First-principles data

Cs2PuO2Br4 (P21/c) was studied in r²SCAN+U, where its V/N equals 34.4 Å³/atom. Within r²SCAN, Fr2AmO3 (Cmc21) is found to have a V/N of 24.9 Å³/atom. Within r²SCAN, TmCoIn5 (P4/mmm) is found to have a V/N of 21.6 Å³/atom. Within r²SCAN, Ca2PdAu (Fm-3m) is found to have a V/N of 22.6 Å³/atom. Within r²SCAN, LaRh6GeSi3 (P-6m2) is found to have a V/N of 15.0 Å³/atom. Hf2ZrIrAg2Al3 (Amm2) was studied in r²SCAN, where its V/N equals 18.0 Å³/atom. Hf3Ni7P4 (C2/m) was studied in r²SCAN, where its V/N equals 12.6 Å³/atom. Within r²SCAN+rVV10, LaPtBi (lanthanum platinum bismuthide) (P63mc) is found to have a V/N of 26.1 Å³/atom. Ni5GeTe2 (I4/mmm) was studied in r²SCAN+rVV10, where its V/N equals 15.9 Å³/atom. Within r²SCAN+U, Sr2Ca6Mn7FeO24 (Amm2) is found to have a V/N of 10.6 Å³/atom. Within r²SCAN+rVV10, K5AuO2Te (P4/mmm) is found to have a V/N of 29.1 Å³/atom. Within r²SCAN+rVV10, Ba5As2O2 (Fmmm) is found to have a V/N of 31.9 Å³/atom. C15H11F3N2O2Pd (Cc) was studied in r²SCAN+rVV10, where its V/N equals 10.4 Å³/atom. Within r²SCAN, Zr2PtZn (Amm2) is found to have a V/N of 19.0 Å³/atom. Measurements on MgSb2H2F14 (Pnma) find a volume of 14.14 Å³/atom (diffraction). Within r²SCAN, MgSb2H2F14 (Pnma) is found to have a V/N of 14.1 Å³/atom. MgTi5N6 (C2/m) was studied in r²SCAN, where its V/N equals 9.5 Å³/atom.